Task: estimate the GGA-PBE result for Sb substituting for W in a sheet of TaWSe4 (25% Sb).
Answer: height between the outermost atoms 3.439 Å, mean distance from the doped site to its 6 nearest neighbours 2.792 Å and change in area per atom 3.872 %

Task: estimate the GGA-PBE result for a 2D slab of W2MoS6.
Answer: electron affinity 4.08 eV

Task: estimate the GGA-PBEsol result for the (11-20) surface of Cd2SSe (R3m) (8.4 Å film).
Answer: ionization energy 5.84 eV

Q: What does GGA-PBEsol give for the (100) face of LiAgSe (P21) (thickness t = 8.2 Å)?
A: The ionization energy is 5.07 eV.

Q: What does LDA give for the (110) face of monoclinic GaAlO3 (C2/m) (thickness t = 11.6 Å)?
A: The electron affinity is 4.31 eV.

Q: What does HSE give for Sb_Ge in Bi2GeO5 (Cmc21) (1 of 4 replaced) (remark: doubtful)?
A: The computed widest gap near the Fermi level is 1.319 eV.
In the lab, Bi2GeO5 (orthorhombic, Cmc21) shows an optical gap of 3.35 eV (powder, nanostructure, from absorption edge near 370 nm, nanosheet microflowers, UV-vis diffuse reflectance).

Task: estimate the GGA-PBEsol result for Ba2SrZr2SnO9 (Cmmm).
Answer: mean electron mass 0.72 m_e

Q: What does GGA-PBE give for the (110) face of Co2FeAl (P4/mmm) (thickness t = 4.0 Å)?
A: The computed band gap is 0.00 eV.

Q: What does SCAN give for Y3InP4 (Pm-3m)?
A: The density of states within about 0.4 eV of the Fermi level is 0.181 states/eV per atom.

Q: What does revPBE+D3(BJ) give for the (11-20) face of Sr2Ag2AsPb (P-6m2) (thickness t = 9.4 Å)?
A: The density of states within about 0.2 eV of the Fermi level is 0.675 states/eV per atom.

Task: estimate the SevenNet-l3i5 (machine-learned potential) result for Nb3W2C2N3 (P3m1).
Answer: bulk modulus 343 GPa

Q: What does GGA-PBE give for thortveitite-type cadmium pyroarsenate?
A: The lattice constant a is 7.140 Å, the lattice constant b is 9.247 Å, the lattice constant c is 4.963 Å, the density is 5.045 g/cm³, the mean distance to the nearest neighbour is 1.822 Å and the β of the conventional cell is 102.1 °.
Experiment gives Cd2As2O7 (C2/m) a = 6.945, b = 9.037, c = 4.853 Å (X-ray diffraction, on the paper's own axes).

Q: What does MACE-MPA-0 (machine-learned potential) give for Au5CuSn6 (P-3m1) (remark: without LO-TO splitting)?
A: The top optical phonon is 186 cm-1.

Q: What does HSE give for Ca2TiSnO6 (R3) (remark: doubtful: it includes the strain energy of another functional's geometry)?
A: The energy of mixing from CaTiO3 and CaSnO3 in the R-3 structure is 26.10 meV/atom.

Task: estimate the GGA-PBE result for the (010) face of NbMnB2 (Amm2) (thickness t = 4.8 Å).
Answer: computed band gap 0.00 eV

Task: estimate the GGA-PBE result for a neutral H interstitial in InGa2Al3N6 (P3m1) (36-atom cell, from the pure elements) (remark: doubtful: it includes the strain energy of another functional's geometry).
Answer: defect formation energy 1.96 eV